Computed values

When ordered In$_{0.75}$Ga$_{0.25}$As$_{0.75}$Sb$_{0.25}$ in R3m is calculated with PET-OMat-S (machine-learned potential), the E$_f$ is -0.2 eV/atom.
We ran PBEsol on TaPt intermetallic in Pmma (+1% uniaxial strain along [001]) (remark: without LO-TO splitting) and found that its top zone-centre optical mode is 182 cm^-1.
When CaMg$_2$CdO$_4$ (calcium magnesium cadmium oxide) in Cmmm (-3% biaxial strain in the (001) plane) is calculated with r2SCAN, the lattice parameter along the a axis is 6.194 Å, the b lattice parameter is 8.803 Å, the unit cell dimension c is 3.290 Å, the ρ is 4.908 g/cm3, the average nearest-neighbor distance ⟨d$_{NN}$⟩ is 2.200 Å and the d$_{min}$(Mg–first shell) is 2.201 Å.
We ran PBEsol on Pb$_2$CdSnS$_4$ (lead cadmium tin sulfide) in R-3m (remark: doubtful: the gap is so narrow that the bands may be inverted) and found that its effective mass of electrons is 0.15 m_0.
We ran PBEsol on ordered Si$_{0.5}$Sn$_{0.25}$Ge$_{0.25}$ in Cc and found that its volume is 24 Å^3/atom.
When Al$_5$InAs$_6$ (aluminum indium arsenide) in P-31m (-2% uniaxial strain along [1-100]) is calculated with HSE06, the calculated bandgap is 0.0 eV.
When Cs3Bi3SeS5 in Cm is calculated with r2SCAN, the avg. distance from Se to its 3 NNs is 2.971 Å and the avg. distance from S to its 3 NNs is 2.868 Å.
When Ca$_3$GeF$_2$ in Cmcm (on the lattice of Ca3SnF2) is calculated with PBE0, the calculated bandgap is 1.7 eV.
We ran HSE06 on ordered Na$_{0.5}$Li$_{0.5}$CuBr$_2$ in I222 and found that its calculated minimum vertical band gap is 4.142 eV.
When Ge (Fd-3m) is measured, the highest zone-centre phonon is 301 cm⁻¹ (Raman spectroscopy). We ran optPBE-vdW on 4H-Ge in P63/mmc (remark: without LO-TO splitting) and found that its top zone-centre optical mode is 272 cm^-1.
When ZnSnO3 in R32 is calculated with PET-OMAD-S (machine-learned potential), the C$_{44}$ is 50.25 GPa, the isotropic Poisson ratio (VRH) is 0.351, the polycrystalline longitudinal elastic wave velocity v$_l$ is 5.935 km s⁻¹, the aggregate shear-wave velocity V$_S$ is 2.841 km s⁻¹ and the θ$_D$^el is 422.6 K.
We ran PBEsol on ordered Cs$_{1.5}$Rb$_{0.5}$Te in P-4m2 (+1.5% biaxial strain in the (001) plane, other dimensions held) (remark: without LO-TO splitting) and found that its top zone-centre optical mode is 75 cm^-1.
We ran HSE06 on ordered AgAlSe$_{1.5}$Te$_{0.5}$ in C2 (-2% biaxial strain in the (001) plane) and found that its calculated minimum vertical band gap is 2.258 eV.
When rocksalt BaTe is calculated with GW (G₀W₀@PBE), the calculated bandgap is 2.5 eV.
We ran HSE06 on SrSn$_2$Te$_3$ (strontium tin telluride) in P-3m1 (remark: without LO-TO splitting) and found that its top zone-centre optical mode is 143 cm^-1.
We ran r²SCAN+SOC on CaAlGa$_3$ intermetallic in I-4m2 and found that its N(E) within ~0.2 eV of E$_F$ is 0.228 states/eV per atom.
We ran r2SCAN on rhombohedral NiF$_3$ in R-3c and found that its net spin moment is 0.2 μB/atom.
We ran N12 on Zn2OSe in P3m1 (at 1 GPa) and found that its volume is 17 Å^3/atom.
We ran rVV10 on SbOF in P2$_1$ and found that its average of the 3 shortest interatomic distances from the Sb site is 2.080 Å.
We ran SCAN on Zr$_2$AlO (zirconium aluminum oxide) in P6$_3$/mmc and found that its N(E) within ~0.2 eV of E$_F$ is 0.589 states/eV per atom.
We ran SevenNet-l3i5 (machine-learned potential) on SnIrF$_6$ (tin iridium fluoride) in R-3 (on the lattice of PbIrF6) (remark: without LO-TO splitting) and found that its top zone-centre optical mode is 544 cm^-1.
We ran PBEsol on AcSBr in P4/nmm (-1.2% uniaxial strain along [001]) (remark: without LO-TO splitting) and found that its top zone-centre optical mode is 252 cm^-1.
We ran revTPSS on PbMgSnTe$_3$ (lead magnesium tin telluride) in Imm2 and found that its E$_f$ is -0.5 eV/atom.
When Ga$_4$GeSb$_2$Te in I-42m is calculated with TASK, the hole eff. mass (directional harmonic avg.) is 0.113 m_0.